Formula & Space group & System & experimental value & Theory & Remark & Result \\
\hline
cubic IrW3 & Pm-3n & using the Cr3Ir cell parameters & - & SevenNet-0 (machine-learned potential) & - & frequency of the lowest Γ-point optical mode (negative values denote imaginary frequencies) 117.9 cm^-1 \\
MgPbSnSe3 & P3m1 & - & - & DFT (PBEsol) & - & cell volume per atom 25.2 A^3/atom \\
tetragonal N2NbTi2W & P4mm & - & - & PET-MAD-S 1.6 (machine-learned potential) & - & elastic stiffness coefficient c44 92.04 GPa; Poisson's ratio (Hill) 0.317; polycrystalline longitudinal sound velocity 5.835 km s⁻¹; vt (polycrystal) 3.020 km s⁻¹; Debye temperature from elastic constants 435.8 K \\
monoclinic Ge3PbSi3Sn & Pm & (001) biaxial strain, ε = -1.6% & - & SevenNet-0 (machine-learned potential) & - & cell volume per atom 25.7 A^3/atom \\
ZnV2O6 & Amm2 & at 8 GPa & ZnV2O6 (C2/m) at ambient pressure: band gap = 2.09 eV (powder, diffuse reflectance) & hybrid DFT (HSE06) & - & computed band gap 3.25 eV \\
tetragonal C6HfTa2V3 & P4mm & - & - & PET-MAD-S 1.6 (machine-learned potential) & - & formation energy per atom -0.67 eV per atom \\
monoclinic BBiS4Sr & C2/m & (100) in-plane biaxial strain of +2.4%, no out-of-plane cell relaxation & - & DD-r2SCANH & - & computed direct gap Eg,dir 3.252 eV \\
hexagonal AsNaZn & P-6m2 & - & - & HISS & - & computed band gap 1.16 eV \\
rock-salt CTi & Fm-3m & uniaxial strain ∥ [001]: -0.75% & - & HSE03 & - & computed band gap 0.00 eV \\
rhombohedral AuBi2Ga & R3m & external pressure of 6 GPa & - & DFT (PBEsol) & - & cell volume per atom 27.9 A^3/atom \\
monoclinic BrCdSb & P2_1/m & - & - & optB88-vdW & without LO-TO splitting & maximum zone-center phonon frequency (no LO-TO splitting) 179 cm^-1 \\
orthorhombic ordered K2.5Rb0.5Au2Br0.5Cl0.5 & Imm2 & - & - & r2SCAN+D4 & doubtful & average high-frequency dielectric constant 4.689; static refractive index n(0) averaged over directions 2.166 \\
Sr2NiP & Amm2 & - & - & hybrid DFT (HSE06) & - & computed band gap 0.00 eV \\
Ga3AlBAs5 & Imm2 & - & - & GFN1-xTB (tight binding) & without LO-TO splitting & maximum zone-center phonon frequency (no LO-TO splitting) 520 cm^-1 \\
trigonal CHfSiSn & P3m1 & using the GeSiCSn cell parameters & - & DFT (r2SCAN) & - & mean distance to the closest neighbouring atom 2.122 Å; average Hf-site bond length (4 nearest neighbors) 2.309 Å \\
rhombohedral ordered In0.5Al0.5P0.75Sb0.25 & R3m & - & - & hybrid DFT (HSE06) & - & electron effective mass m* 0.13 m₀ \\
A15 SiV3 & - & uniaxial strain ∥ [111]: -0.8% & - & hybrid DFT (HSE06) & - & electronic density of states near the Fermi level (within about 0.2 eV) 1.079 states/eV per atom; E_strain 0.709 meV/atom; stress along the uniaxial loading direction (positive for tension) -1.016 GPa \\
tetragonal CuHfSc2 & P4/mmm & uniaxial strain ∥ [001]: +1% & - & DFT (r2SCAN) & - & electronic density of states near the Fermi level (within about 0.2 eV) 1.020 states/eV per atom; average band velocity magnitude at EF 2.857 10⁵ m/s; E_strain 0.543 meV/atom; stress along the uniaxial loading direction (positive for tension) 0.961 GPa \\
Fr2CsBiH2F4 & I4/mmm & - & - & hybrid DFT (HSE06) & - & cell volume per atom 26.4 A^3/atom \\
ScHfRhZn & P4mm & - & - & AM05 & - & formation energy per atom -0.59 eV per atom \\
tetragonal ordered Cd0.4Zn0.6Te & I-4m2 & [100]–[001] shear strain: +1.2% & - & DFT (PBEsol) & - & E_strain 0.348 meV/atom; shear stress component 0.306 GPa \\
tetragonal ordered Mg0.25Cd0.25Zn0.5Te & I-42m & - & - & DFT (r2SCAN) & - & density 5.134 g/cm^3; mean distance to the closest neighbouring atom 2.702 Å; unit-cell parameter a 6.281 Å; c-axis lattice parameter 12.75 Å; average Te-site bond length (4 nearest neighbors) 2.735 Å \\
CdInAsS & R3m & -0.75% uniaxial strain along [0001] & - & DFT (r2SCAN) & - & computed direct gap Eg,dir 0.561 eV \\
monoclinic AlAsB5P5 & Pm & - & - & DFT (r2SCAN) & - & formation energy per atom -0.27 eV per atom \\